Sc2V3Fe (P63/mmc)
functional: HSE
density of states within about 0.4 eV of the Fermi energy: 1.047 states/eV per atom

ZnKRbTe (F-43m, No. 216)
functional: GGA-PBEsol
remark: without LO-TO splitting
ω_max(Γ): 106 cm-1

Ca8Pd6CuAg (Fmm2), -4.5% biaxial strain in the (100) plane
functional: r²SCAN
a: 8.395 Å
length of lattice vector b: 8.389 Å
lattice parameter c: 20.81 Å
volumetric mass density: 5.124 g/cm^3
⟨dNN⟩: 2.769 Å
shortest Cu–neighbor distance in the first coordination shell: 2.491 Å

RuW5Ti6 (Immm, No. 71)
functional: MS0
density of states within about 0.4 eV of the Fermi energy: 1.261 states/eV per atom

C20H16Br2 (P-1, No. 2), P = 6 GPa
functional: HSE06+D3
calculated direct band gap: 4.002 eV
reciprocal of the direction-averaged inverse hole effective mass: 1.921 m_e

RbLi2BrCl2 (Immm), +1.6% uniaxial strain along [010], other dimensions held
functional: r²SCAN
electron band mass: 0.41 m_e

wurtzite beryllium oxide (P63mc, No. 186)
functional: WC
calculated bandgap: 7.58 eV
experiment: band gap 10.6 eV (wurtzite)

Ge2HfZrO6 (Pm, No. 6)
functional: LAK
remark: doubtful: it includes the strain energy of another functional's geometry
E_f: -2.74 eV atom⁻¹

W4Al (I4/m, No. 87)
functional: r²SCAN
bulk modulus B: 268 GPa

LaMnSbO6 (P312), at 9 GPa
functional: PBEsol+DMFT
calculated bandgap: 2.56 eV

InB4NP4 (R3m, No. 160)
functional: HSE
calculated bandgap: 0.00 eV

Co8MoNb2Ta (P3m1, No. 156)
functional: GGA-PBEsol
calculated bandgap: 0.00 eV

TiVPtS6 (Cm), -2% biaxial strain in the (010) plane
functional: r2SCAN+D3(BJ)
atomic volume: 18.0 A^3/atom

Ti4CoCu8Al3 (P4/mmm)
functional: GGA-PBEsol
remark: without LO-TO splitting
ω_max(Γ): 285 cm-1

Nb7Hf2C6 (P1, No. 1)
functional: HSE
density of states within about 0.4 eV of the Fermi energy: 0.237 states/eV per atom

AlTaTi (P63/mmc, No. 194)
functional: EAM (force field)
bulk modulus B: 113 GPa